DFT results

Formula & Space group & Case & Method & Remark & Result & experimental value \\
\hline
Zr8S8Te3Se5 & - & isolated sheet & HSE06 & - & IP 5.53 eV & - \\
TiHfB4 & P6/mmm & neutral boron vacancy, 24-atom supercell, referenced to the pure elements & r²SCAN & - & formation energy 3.67 eV & - \\
Ge2Sb2Se5 & - & neutral antisite antimony on the germanium sublattice in a sheet, 36-atom supercell, referenced to the pure elements & rev-vdW-DF2 & - & formation energy 0.75 eV & - \\
LuScAlN3 & Imm2 & (010) surface, 9.0 Å film & r²SCAN & - & IP 3.64 eV & - \\
marcasite-type OsP2 & Pnnm & (010) surface, 8.8 Å film & AM05 & - & IP 5.08 eV & - \\
CdHg2Te3 & Imm2 & (010) surface, 13.8 Å film & HSE06+D3(BJ) & - & calculated minimum direct band gap 1.256 eV & - \\
Sn4S7Se & R3m & Sb substituting for Sn (next to 6 S), 1 in 8 & PBEsol & doubtful: the moment doesn't fit the electron count, so bands are partly filled on this k-mesh & net spin magnetic moment per cell 0.557 μ_B; largest local spin magnetic moment μ_spin 0.082 μ_B & - \\
HfTiN & Cmmm & neutral Ti-on-Hf antisite, 24-atom cell & WC & - & mean density of states in a window of roughly ±0.4 eV centred on EF 0.506 states/eV per atom & - \\
(1 1 0)-oriented zinc-blende mercury selenide surface & F-43m & 11.1 Å thick & RPBE & - & electron affinity 4.79 eV & - \\
MgCu4Sn & F-43m & Li substituting for Mg, 1 in 4 & PBE & doubtful & mean density of states in a window of roughly ±0.4 eV centred on EF 0.247 states/eV per atom & - \\
Sn4CuAuNi2 & P2/m & cobalt-for-nickel substitution (next to 2 Cu and 6 Sn), on 1 of 8 sublattice sites & r²SCAN & - & mean density of states in a window of roughly ±0.4 eV centred on EF 0.426 states/eV per atom & - \\
AlNi2Nb & Fm-3m & molybdenum-for-niobium substitution, on 1 of 8 sublattice sites & PBEsol & - & a-axis lattice constant 5.914 Å; ⟨dNN⟩ (dopant site, 8-fold coordination) 2.549 Å; lattice volume change on a per-atom basis -0.527 % & - \\
CoPdSi2 & P21 & (100) surface, 9.3 Å film & r²SCAN & - & electron work function 4.65 eV & - \\
SiGe3O8 & C2 & - & PBEsol & - & mean high-frequency relative permittivity 2.768; mean long-wavelength refractive index 1.664 & - \\
NbTa3O10 & Cm & - & PBEsol & - & ΔH_mix relative to Ta2O5 (Cmmm) and Nb2O5 (Cmmm) -0.292 meV/atom & - \\
(0 1 0)-oriented In3P2As surface & Imm2 & 18.9 Å thick & r²SCAN & - & mean nearest-neighbour distance 2.559 Å; z_max − z_min of the slab's atomic positions 17.35 Å; minimum nearest-neighbour distance 2.523 Å & - \\
Sr2TiSnO6 & I4/m & (100) surface, 5.6 Å film & r²SCAN & - & IP 5.63 eV & - \\
SiO2 & Cc & (010) surface, 12.8 Å film & PBEsol+D3(BJ) & doubtful: it includes the strain energy of another functional's geometry & surface energy γ 1.92 J m-2 & SiO2 (phase not stated): mean surface energy 0.3 J/m² \\
PtHfSe2Te2 & P3m1 & neutral hafnium vacancy, 24-atom supercell, referenced to the pure elements & r2SCAN+D3(BJ) & - & formation energy 5.19 eV & - \\
V3GeN & Cmcm & - & PBEsol & - & V/N 11.5 A^3/atom & - \\
tetragonal SrTiO3 & I4/mcm & - & r2SCAN+D3(BJ)-ATM & - & V/N 11.8 A^3/atom & volume 11.84 Å³/atom (diffraction) \\
SnMgO2I2 & Pmm2 & isolated sheet, 2 monolayers & PBE+D3(BJ) & - & mean density of states in a window of roughly ±0.2 eV centred on EF 0.298 states/eV per atom & - \\
Cd4SeS3 & Pm-3m & - & PBE & doubtful & mean density of states in a window of roughly ±0.4 eV centred on EF 0.088 states/eV per atom & - \\
SnGe3Se4 & P21/m & isolated sheet, 1 monolayer & rev-vdW-DF2 & - & enthalpy of formation -0.17 eV/atom & - \\
1T-chromium ditelluride & - & - & LDA & - & mean density of states in a window of roughly ±0.2 eV centred on EF 0.567 states/eV per atom; mean Fermi velocity ⟨vF⟩ 4.663 10⁵ m/s; spin polarization ratio near the Fermi energy 49.73 %; largest local spin magnetic moment μ_spin 2.539 μ_B & - \\
PtHfSe4 & P-3m1 & lanthanum-for-platinum substitution, on 1 of 4 sublattice sites & PET-OMAD-S (machine-learned potential) & doubtful: it includes the strain energy of another functional's geometry & substitution energy E_sub -1.61 eV & - \\
(0001)-oriented phenacite-type germanium nitride surface & - & 6.2 Å thick & PET-OMAD-S (machine-learned potential) & - & surface energy γ 2.04 J m-2 & - \\
ScBa6Na & P-6m2 & neutral scandium interstitial, 24-atom host supercell & PBE & - & mean density of states in a window of roughly ±0.4 eV centred on EF 1.828 states/eV per atom & - \\
copper sulfate & Cmcm & - & PBE & - & net magnetic moment μ 0.17 μB per atom & - \\
GaAlAs2 & P3m1 & - & PBEsol & - & maximum zone-centre vibrational frequency of the computational cell 354.1 1/cm & - \\
In4P3As & Amm2 & neutral In vacancy (next to 1 As and 3 P), 32-atom cell & PBEsol & - & mean outward relaxation of the nearest neighbours around the defect -0.321 Å; largest atomic shift in the host crystal 0.569 Å & - \\
CaF2-type cobalt disilicide & - & neutral silicon vacancy, Si-rich environment, 24 atoms per supercell & PET-MAD-S 1.6 (machine-learned potential) & - & formation energy 2.48 eV & - \\